Simulation summary

TaNbFe<sub>4</sub>In<sub>2</sub> [R-3m, #166] was studied in revPBE (remark: doubtful), where its density of states within about 0.2 eV of the Fermi level equals 0.231 states/eV per atom.
Within PBEsol, a sheet of NbWTe4 is found to have a density of states within about 0.2 eV of the Fermi level of 0.675 states/eV per atom.
Within PBEsol, CaF2-type nickel disilicide is found to have a density of states within about 0.2 eV of the Fermi level of 0.294 states/eV per atom and a mean Fermi velocity of 6.709 10⁵ m/s.
Cd3B2Si3C2 [P-6m2] was studied in LDA, where its density of states within about 0.2 eV of the Fermi level equals 0.261 states/eV per atom.
Within r2SCAN, Ti (titanium) [Im-3m, #229] is found to have a density of states within about 0.2 eV of the Fermi level of 2.228 states/eV per atom, a mean Fermi velocity of 3.023 10⁵ m/s, an elastic constant C11 of 89.16 GPa, an elastic constant C12 of 124.2 GPa and an elastic constant C44 of 43.92 GPa.
Ca3Ga [Fm-3m] was studied in PBEsol, where its density of states within about 0.2 eV of the Fermi level equals 0.716 states/eV per atom and its mean Fermi velocity equals 3.763 10⁵ m/s.
Within r2SCAN, rock-salt tantalum monocarbide [Fm-3m, #225] is found to have a density of states within about 0.2 eV of the Fermi level of 0.304 states/eV per atom and a mean Fermi velocity of 9.945 10⁵ m/s.
CrLaO3 [No. 194] was studied in LDA, where its density of states within about 0.2 eV of the Fermi level equals 0.656 states/eV per atom, its spin polarisation near the Fermi level equals 100 % and its largest spin moment on one atom equals 3.104 μB. Measurements on CrLaO3 (Pnma) find an ordered moment of 2.8 μB (powder, for Cr, neutron diffraction).
Co (cobalt) [Fm-3m, #225] was studied in PBE, where its density of states within about 0.2 eV of the Fermi level equals 1.144 states/eV per atom, its mean Fermi velocity equals 3.838 10⁵ m/s, its spin polarisation near the Fermi level equals -73.73 %, its shear modulus (Hill average) equals 99.41 GPa, its Young's modulus (Hill average) equals 259.2 GPa and its elastic constant C11 equals 298.8 GPa. As measured, Co (Fm-3m) has a Young's modulus of 199.7 GPa (β (fcc), 298 K) and a C11 of 225 GPa (298 K). As measured, Co (P63/mmc) has a shear modulus of 76.532 GPa.
ZrN (zirconium mononitride) [P6<sub>3</sub>/mmc, #194] was studied in PBE, where its density of states within about 0.2 eV of the Fermi level equals 0.363 states/eV per atom.
B1 silicon carbide was studied in PBEsol, where its density of states within about 0.2 eV of the Fermi level equals 0.139 states/eV per atom and its energy relative to the P3m1 structure equals 656.0 meV/atom.
InBP2 [R3m] (-3.6% biaxial strain in the (0001) plane) was studied in PBE, where its density of states within about 0.2 eV of the Fermi level equals 0.217 states/eV per atom, its mean Fermi velocity equals 4.437 10⁵ m/s, its energy relative to the unstrained cell equals 21.63 meV/atom and its mean in-plane stress, positive in tension equals -4.606 GPa.
Within BLYP, BiAs<sub>3</sub>Se<sub>2</sub>Te<sub>4</sub> [Imm2, #44] is found to have a density of states within about 0.2 eV of the Fermi level of 0.554 states/eV per atom.
Within WC, TaMo2N3 [P-3m1] is found to have a density of states within about 0.2 eV of the Fermi level of 0.565 states/eV per atom.
SrZrPd<sub>4</sub>Si<sub>4</sub> [P4mm, #99] was studied in PBE, where its density of states within about 0.2 eV of the Fermi level equals 0.531 states/eV per atom.
TaRuC2 [P4/mmm] was studied in SCAN, where its density of states within about 0.2 eV of the Fermi level equals 0.471 states/eV per atom, its mean Fermi velocity equals 3.384 10⁵ m/s, its spin polarisation near the Fermi level equals -43.80 % and its largest spin moment on one atom equals 0.692 μB.
Within PBEsol, Pt<sub>4</sub>Pd [C2/m, #12] (-0.5% biaxial strain in the (001) plane) is found to have a density of states within about 0.2 eV of the Fermi level of 1.812 states/eV per atom, an energy relative to the unstrained cell of 0.565 meV/atom and a mean in-plane stress, positive in tension of -1.402 GPa.
Within LDA (VWN), PtGe (platinum monogermanide) [P6<sub>3</sub>mc, #186] is found to have a density of states within about 0.2 eV of the Fermi level of 0.405 states/eV per atom.
La2FeAlO6 [Fm-3m] was studied in LDA, where its density of states within about 0.2 eV of the Fermi level equals 0.446 states/eV per atom, its spin polarisation near the Fermi level equals -99.97 % and its largest spin moment on one atom equals 0.810 μB.
diamond-cubic germanium was studied in PBE, where its density of states within about 0.2 eV of the Fermi level equals 0.026 states/eV per atom, its shear modulus (Hill average) equals 44.15 GPa, its Young's modulus (Hill average) equals 106.3 GPa, its elastic constant C11 equals 104.1 GPa, its elastic constant C12 equals 37.78 GPa and its elastic constant C44 equals 53.50 GPa. When it is measured, the shear modulus is 52 GPa (diamond cubic, 300 K, square root of c44(c11-c12)/2 from single-crystal constants), the Young's modulus is 130 GPa, the C11 is 128.9 GPa (single crystal, 298 K), the C12 is 48.3 GPa (single crystal, 300 K) and the C44 is 67.7 GPa (diamond, single crystal, 300 K).
Within revPBE, LiMgIn2 [F-43m] is found to have a density of states within about 0.2 eV of the Fermi level of 0.511 states/eV per atom and a mean Fermi velocity of 9.476 10⁵ m/s.
Ti2Co2NiSi4 [P3m1] (+1.5% biaxial strain in the (11-20) plane, other dimensions held) was studied in PBEsol, where its density of states within about 0.2 eV of the Fermi level equals 0.523 states/eV per atom and its mean in-plane stress, positive in tension equals 5.189 GPa.
Within PBEsol, W<sub>2</sub>GeSi<sub>3</sub> [Cm, #8] (-1% uniaxial strain along [001]) is found to have a density of states within about 0.2 eV of the Fermi level of 0.119 states/eV per atom, an energy relative to the unstrained cell of 1.672 meV/atom and a uniaxial stress, positive in tension of -3.824 GPa.
An isolated sheet of VOCl (vanadium(III) oxide chloride) was studied in PBE, where its density of states within about 0.2 eV of the Fermi level equals 0.758 states/eV per atom, its spin polarisation near the Fermi level equals 100 % and its largest spin moment on one atom equals 1.875 μB.